DFT results

MoSn2 in I4/mmm by DFT (PBE) => cell volume per atom 20 Å3/atom
CsMgCl3 in P63/mmc by CHGNet 0.3.0 (machine-learned potential) => cell volume per atom 30 Å3/atom
ordered Sn0.5Ge2.5V2 in I-4 by AM05 => cell volume per atom 18 Å3/atom
Ni6Al7In2 in R3, +2.4% uniaxial strain along [1-100] by PET-OMAD-S (machine-learned potential) => cell volume per atom 15 Å3/atom
cubic perovskite PbSnO3 by DFT-LDA => cell volume per atom 13 Å3/atom; vs experimental value: PbSnO3 (Fd-3m): volume = 15.39 Å³/atom (diffraction)
Mn2FeNbO6 in R3 by PBE+U => cell volume per atom 12 Å3/atom
NbP in I41md, -3% uniaxial strain along [110] by PET-OMAD-S (machine-learned potential) => cell volume per atom 15 Å3/atom
rock-salt LaS by PBE+D3(BJ) => cell volume per atom 25 Å3/atom; vs experimental value: volume = 24.24 Å³/atom (diffraction)
α-Zn3P2 in P42/nmc, -3% biaxial strain in the (100) plane by DFT (PBEsol) => cell volume per atom 17 Å3/atom; vs experimental value: unstrained Zn3P2 (P42/nmc): volume = 18.59 Å³/atom (diffraction)
Rh5B4 in P63/mmc by DFT (PBEsol) => cell volume per atom 11 Å3/atom; vs experimental value: volume = 10.72 Å³/atom (diffraction)
PdAuBi8 in C222, -1.5% uniaxial strain along [010] by DFT (PBEsol) => cell volume per atom 28 Å3/atom
ordered CdS0.5Se0.5 in P4/mmm, +1.6% uniaxial strain along [001] by PBEsol+SOC => cell volume per atom 21 Å3/atom
ordered Sn0.5Ge0.5 in Pmma by r2SCAN meta-GGA => cell volume per atom 29 Å3/atom
La2Ti2O7 in Cmc21, -2.4% uniaxial strain along [010] by PET-OMat-S+D3(BJ) (machine-learned potential) => cell volume per atom 12 Å3/atom; vs experimental value: unstrained La2Ti2O7 (P21): volume = 12.65 Å³/atom (diffraction)
Al3As2Sb in P3m1, +0.5% biaxial strain in the (0001) plane by DFT (PBEsol) => cell volume per atom 25 Å3/atom
Fe2Co3Ni3 in Fmmm, -4.5% uniaxial strain along [010] by EAM (force field) => cell volume per atom 11 Å3/atom
SrHfO3 in P4mm by DFT (PBE) (remark: doubtful) => cell volume per atom 14 Å3/atom
Fe2GeSi in P21 by MACE-MPA-0 (machine-learned potential) => cell volume per atom 12 Å3/atom
W2Mo in Fmmm, +0.75% uniaxial strain along [010] by PET-MAD-S 1.6 (machine-learned potential) => cell volume per atom 16 Å3/atom
Ge3Si5 in P3m1 by PET-OMat-S (machine-learned potential) => cell volume per atom 22 Å3/atom
γ-Si3N4, +1.5% biaxial strain in the (001) plane by DFT-LDA => cell volume per atom 8 Å3/atom; vs experimental value: unstrained Si3N4 (P63/m): volume = 10.39 Å³/atom (150 K, diffraction)
ordered Si0.125Ge0.875 in P-43m, -2% biaxial strain in the (110) plane by GFN1-xTB (tight binding) => cell volume per atom 23 Å3/atom
ZrTaNb4N6 in C2/m, -1% biaxial strain in the (100) plane by PET-OMat-S (machine-learned potential) => cell volume per atom 11 Å3/atom
ordered AlP0.5As0.5 in R3m, +2.4% biaxial strain in the (0001) plane by DFT-LDA => cell volume per atom 22 Å3/atom
Sn4C3Ge in P-4m2 by PET-OMAD-S (machine-learned potential) => cell volume per atom 19 Å3/atom
SrPt2As2 in P4/nmm, +3% biaxial strain in the (001) plane by MACE-MPA-0 (machine-learned potential) => cell volume per atom 21 Å3/atom
ordered In0.5Al0.5Sb0.5As1.5 in Imm2 by PET-OMAD-S (machine-learned potential) => cell volume per atom 28 Å3/atom
YP in Fm-3m by DFT (PBEsol) => cell volume per atom 22 Å3/atom; vs experimental value: volume = 22.69 Å³/atom (diffraction)
GeSi5 in I-4m2, at 2 GPa by PET-OMAD-S (machine-learned potential) => cell volume per atom 20 Å3/atom
CoAu in R-3m by AM05 => cell volume per atom 14 Å3/atom
NbW3Si8 in C2/m by DFT (PBEsol) => cell volume per atom 14 Å3/atom
Sr2Zr2As3Cl3 in Amm2 by PET-OMAD-S (machine-learned potential) => cell volume per atom 26 Å3/atom